Computed values

| Crystal | Symmetry | Case | measured | Method | Theoretical bandgap [eV] |
|---|---|---|---|---|---|
| MgZnO2 | R3m | (11-20) surface, 4.9 Å film | Mg0.5Zn0.5O (alloy): band gap = 4.5 eV (film) | HSEsol | 3.55 |
| 3C-silicon carbide | F-43m, cubic | - | band gap = 2.3 eV | PBEsol | 1.46 |
| VCoSi | F-43m | (110) surface, 9.6 Å film | - | PBE | 0.00 |
| In<sub>6</sub>Au<sub>3</sub>CuCo<sub>2</sub> | P2/m, monoclinic | - | - | PBE | 0.00 |